{"formula": "RuMo", "sg": "R-3m, no. 166", "xc": "GGA-PBE", "average volume per atom [Å³/atom]": 15}
{"formula": "YNdO3", "sg": "P3m1, no. 156", "case": "pressure: 4 GPa", "xc": "GGA-PBE", "average volume per atom [Å³/atom]": 14}
{"formula": "Tb5Co2C6", "sg": "R-3m", "xc": "GGA-PBE", "average volume per atom [Å³/atom]": 16}
{"formula": "TaNb2CN2", "sg": "Imm2, no. 44", "case": "-3% isotropic strain within the (001) plane", "xc": "r²SCAN", "average volume per atom [Å³/atom]": 11}
{"formula": "PtSeTe", "sg": "P3m1, no. 156", "case": "[1-100] axis strained uniaxially by +2%", "xc": "PBE+D3(BJ)", "average volume per atom [Å³/atom]": 22}
{"formula": "VNb3N4", "sg": "R-3m", "case": "at 5 GPa", "xc": "PET-OMat-S (machine-learned potential)", "average volume per atom [Å³/atom]": 10}
{"formula": "Ga6SbBi5", "sg": "Cm, no. 8", "case": "[010] axis strained uniaxially by -3%", "xc": "GGA-PBEsol", "average volume per atom [Å³/atom]": 31}
{"formula": "strontium disilicide", "sg": "P4132, no. 213", "case": "+2.25% isotropic strain within the (001) plane", "measured": "unstrained SrSi2 (P4332): volume = 23.26 Å³/atom (diffraction)", "xc": "SevenNet-0 (machine-learned potential)", "average volume per atom [Å³/atom]": 24}
{"formula": "TbV7O12", "sg": "C2/m", "xc": "PBE+U", "average volume per atom [Å³/atom]": 11}
{"formula": "AlBP2", "sg": "P-4m2", "xc": "r²SCAN", "average volume per atom [Å³/atom]": 16}
{"formula": "CoNi2Ge6", "sg": "I4/mmm, no. 139", "case": "+0.5% isotropic strain within the (001) plane", "xc": "GGA-PBE", "average volume per atom [Å³/atom]": 16}
{"formula": "In2AlN3", "sg": "P3m1, no. 156", "xc": "GGA-PBE", "average volume per atom [Å³/atom]": 14}
{"formula": "h-boron nitride", "case": "-3% isotropic strain within the (0001) plane", "measured": "unstrained BN (P63/mmc): volume = 9.04 Å³/atom (diffraction)", "xc": "LDA", "average volume per atom [Å³/atom]": 8}
{"formula": "ordered Sc0.75In0.125Al0.125N", "sg": "Pmmm, no. 47", "case": "[100] axis strained uniaxially by -0.75%", "xc": "PET-OMat-S+D3(BJ) (machine-learned potential)", "average volume per atom [Å³/atom]": 11}
{"formula": "L12 triiron aluminide", "xc": "SevenNet-l3i5 (machine-learned potential)", "average volume per atom [Å³/atom]": 12}
{"formula": "beta-gallium nitride", "case": "pressure: 10 GPa", "measured": "GaN (P63mc) at ambient pressure: volume = 11.52 Å³/atom (diffraction)", "xc": "PET-OMat-S (machine-learned potential)", "average volume per atom [Å³/atom]": 11}